Calculated properties

Q: What does GFN1-xTB (tight binding) give for TiWS3Se [P3m1]?
A: The volume per atom is 17.3 Å^3/atom.

Q: What does DFT-PBEsol give for WGeSi [I4mm]?
A: The volume per atom is 14.1 Å^3/atom.

Task: estimate the DFT-PBEsol result for AuAgSn8 [C222].
Answer: volume per atom 24.9 Å^3/atom

Task: estimate the rVV10 result for In6AlP5As2 [R3m].
Answer: volume per atom 26.8 Å^3/atom

Task: estimate the DFT-PBEsol result for ordered Sn0.5Ge0.5O2 [Cmmm] (uniaxial strain ∥ [010]: +2.4%).
Answer: volume per atom 11.0 Å^3/atom

Q: What does DFT-PBE give for AlAs (aluminum arsenide) (ε_biax = -3% in the (001) plane)?
A: The volume per atom is 22.8 Å^3/atom.
Experiment gives unstrained AlAs (F-43m) a volume of 22.67 Å³/atom (diffraction).

Q: What does DFT-PBEsol give for Ti3VC4 [Pm-3m]?
A: The volume per atom is 9.6 Å^3/atom.

Q: What does DFT-PBEsol give for K6MnSe4 [P63mc] (no spin)?
A: The volume per atom is 31.4 Å^3/atom.
As measured, K6MnSe4 (P63mc) has a volume of 32.69 Å³/atom (diffraction).